First-principles data

| formula | symmetry | system | method | remark | calculated band gap [eV] | lab value |
|---|---|---|---|---|---|---|
| tetragonal SnCdO<sub>2</sub> | P4mm, no. 99 | under an applied pressure of 4.5 GPa | LDA | doubtful: the gap is so narrow that the bands may be crossed or inverted | 0.1 | - |
| CuPt-ordered InAs<sub>0.5</sub>Sb<sub>0.5</sub> | - | +1.6% isotropic strain within the (11-20) plane | LDA | - | 0.0 | InAs0.5Sb0.5 (alloy, zinc blende, F-43m): band gap = 0.11 eV (film, 5 K, magneto-infrared transmission) |
| Ca3SiGe5 | R3 | -1.6% biaxial strain in the (0001) plane | PBE | - | 0.0 | - |
| rhombohedral ordered Ge<sub>0.25</sub>Si<sub>0.75</sub> | R3m, no. 160 | - | GW (G₀W₀@PBE) | - | 1.0 | - |
| monoclinic Fe<sub>2</sub>ZnMgF<sub>10</sub> | C2, no. 5 | - | PBE0 | not the ground state | 5.2 | - |
| HfSSe | - | sheet, +0.75% equibiaxial in-plane strain | HSEsol | - | 1.4 | - |
| Hf2ZrS3Se3 | - | sheet | LDA | - | 0.5 | - |
| proustite (Ag<sub>3</sub>AsS<sub>3</sub>) | - | uniaxial [0001] strain of +3% | HSE06@PBE | - | 1.6 | unstrained Ag3AsS3 (R3c): optical gap = 2.01 eV (with the transitions taken as indirect, at an unstated temperature, from a Tauc plot) |
| orthorhombic Hf<sub>2</sub>MgO<sub>5</sub> | Cmcm, no. 63 | - | LDA+U | - | 4.8 | - |
| orthorhombic Cs<sub>2</sub>Te<sub>3</sub> | Cmc2<sub>1</sub>, no. 36 | shear strain of +1.5% between the [100] and [010] directions | HSE06@PBE | - | 1.1 | - |
| trigonal ordered Ge<sub>0.625</sub>Si<sub>0.375</sub> | P3m1, no. 156 | uniaxial [0001] strain of -2.4% | HSE06 | - | 0.7 | - |
| BiAgCl<sub>4</sub> | - | sheet, uniaxial strain of +2% parallel to the shortest primitive vector | HSE06@PBE | - | 3.0 | - |